When AuCdSn [P3̄m1] is calculated with r2SCAN, the formation energy is -0.12 eV/atom.
We ran r2SCAN on WMnSb [F4̄3m] and found that its formation energy is 0.26 eV/atom.
We ran r2SCAN on fluorite-type PtGa2 [Fm-3m] and found that its formation energy is -0.63 eV/atom.
We ran r2SCAN on GdGaH [Cmcm] and found that its formation energy is -0.71 eV/atom.
We ran r2SCAN+rVV10 on NaBa₂O₂Br [Imm2] and found that its formation energy is -2.41 eV/atom.
We ran PBE+U on Mn₅O₈(OH)₂ [Cm] and found that its formation energy is -1.68 eV/atom.
When Ag₂ReI₆ [R3̄] is calculated with r2SCAN+rVV10, the formation energy is -0.14 eV/atom.
When Zr3Te [I-4] is calculated with r2SCAN, the formation energy is -0.58 eV/atom.
When LaNi₂Ge [P6₃/mmc] is calculated with r2SCAN, the formation energy is -0.56 eV/atom.
We ran HSE06 on NaReO₄ [I4₁/a] and found that its formation energy is -1.79 eV/atom. Measurements on NaReO4 (I41/a) find a formation enthalpy of -1057 kJ/mol, or -1.826 eV/atom (evaluated thermochemical data).
We ran r2SCAN on Mg₂VO₃ [Imm2] and found that its formation energy is -2.71 eV/atom.
When C₂NS₂Br₃ [Cm] is calculated with r2SCAN+D4, the formation energy is 0.23 eV/atom.
We ran r2SCAN on K2LiCuS2 [P-4m2] and found that its formation energy is -1.10 eV/atom.
We ran r2SCAN on TmOF [R3̄m] and found that its formation energy is -4.29 eV/atom.
When CaCu₂Te₂ [P3̄m1] is calculated with r2SCAN, the formation energy is -0.73 eV/atom.
When CuO [P4₂/mmc] is calculated with r2SCAN, the formation energy is -0.75 eV/atom. Measurements on CuO (monoclinic, C2/c) find a formation enthalpy of -157.3 kJ/mol.
When VCoP [Pnma] is calculated with r2SCAN, the formation energy is -0.84 eV/atom.
We ran r2SCAN+rVV10 on Cu₂SnBr₆ [C2/m] and found that its formation energy is -0.55 eV/atom.
When KHSO₄ [P2₁2₁2₁] is calculated with r2SCAN, the formation energy is -1.65 eV/atom. Experiment gives KHSO4 (Pbca) a formation enthalpy of -1160.6 kJ/mol (298.15 K).
We ran r2SCAN+U on Ni₂Mn₃F₁₀ [C2/m] and found that its formation energy is -2.67 eV/atom.
When V₁₃Al₃ [Pm3̄m] is calculated with r2SCAN, the formation energy is -0.19 eV/atom.
We ran r2SCAN+rVV10 on Sr4FeO5 [Cmcm] and found that its formation energy is -2.70 eV/atom.
When Ta₄NbAs₂P₃ [P6₃/mmc] is calculated with r2SCAN, the formation energy is -0.87 eV/atom.
We ran r2SCAN on Sm₂Rh₂Sn [P4/mbm] and found that its formation energy is -0.82 eV/atom.